First-principles data

1. GaB₅As₆ in Pmm2, -1% uniaxial strain along [001]: LDA strain energy per atom 0.963 meV per atom, uniaxial tensile stress (negative in compression) -2.114 GPa
2. W2O3Te3 in Cmm2, at 4 GPa: RPBE (remark: doubtful) near-Fermi-level density of states (DOS, window half-width ≈ 0.2 eV) 0.088 states/eV per atom
3. RhGe in Pm-3m: r2SCAN near-Fermi-level density of states (DOS, window half-width ≈ 0.2 eV) 1.082 states/eV per atom
4. Co-Pd-Ni compound Co₃Pd₂Ni₂ in R3m: PET-OMat-S (machine-learned potential) heat of formation 0.07 eV/atom
5. cubic GeTe: LDA polycrystalline shear modulus in the Voigt-Reuss-Hill approximation 48.81 GPa, modulus of elasticity (Hill average) 114.3 GPa, elastic tensor component C11 176.8 GPa, elastic tensor component C12 -1.42 GPa, elastic tensor component C44 31.86 GPa; vs measured: GeTe (R3m): shear modulus 23.4 GPa (ultrasonic pulse-echo time of flight), Young's modulus 50.9 GPa (resonant ultrasound spectroscopy at room temperature)
6. Ge₂As₂Te₅ in P3̄m1, +2.4% biaxial strain in the (0001) plane: rev-vdW-DF2 strain component in the direction normal to (0001) -2.581 %
7. LuLaCrGa6 in F-43m: PBE heat of formation -0.43 eV/atom
8. ordered Hf₀.₇₅Zr₀.₂₅O₂ in I4̄2m: PBE calculated density 9.238 g/cc, mean nearest-neighbour distance 2.064 angstrom, a 5.087 angstrom, lattice constant c 10.48 angstrom, Zr-site bond length averaged over the 4 nearest neighbours 2.080 angstrom